Computed values

Calculations on LiHfPtIn (space group F-43m, No. 216) with HSE06 yield a calculated bandgap energy of 1.41 eV.
With HSE06, we obtain for osmium diselenide (space group Pa-3, No. 205) a calculated bandgap energy of 0.52 eV.
Calculations on BeNiCo3O8 (space group R3m, No. 160) with r2SCAN+U yield a calculated bandgap energy of 1.07 eV.
Calculations on CaPd3Ga2 (space group P6/mmm) with r²SCAN yield a calculated bandgap energy of 0.00 eV.
Calculations on NdPd4Sb12 (space group Im-3, No. 204) with r²SCAN (remark: 4f levels left out) yield a calculated bandgap energy of 0.00 eV.
With HSE06, we obtain for CsRb2BiF6 (space group R3, No. 146) a calculated bandgap energy of 6.22 eV.
Calculations on Pb5Ta2O8I4 (space group P1, No. 1) with HSE06 yield a calculated bandgap energy of 2.31 eV.
Calculations on γ-silver sulfoiodide with r²SCAN yield a calculated bandgap energy of 0.97 eV. When Ag3SI (β, Pm-3m) is measured, the optical gap is 1.11 eV (298 K, annealed, photoacoustic spectroscopy).
With DD-r2SCANH with spin-orbit coupling, we obtain for cubic double perovskite Pb2CdWO6 a calculated bandgap energy of 3.45 eV.
Calculations on Ni2O(OH)3 (space group Cm, No. 8) with r2SCAN+rVV10 yield a calculated bandgap energy of 0.00 eV.
Calculations on chalcopyrite magnesium silicon diphosphide (space group I-42d, No. 122) with an optimally tuned hybrid yield a calculated bandgap energy of 2.22 eV. Experimentally, MgSiP2 (I-42d) has a band gap of 2.34 eV (chalcopyrite, UV-vis-NIR transmittance).
With HSE06, we obtain for HgHfF6 (space group P-6, No. 174) a calculated bandgap energy of 5.75 eV.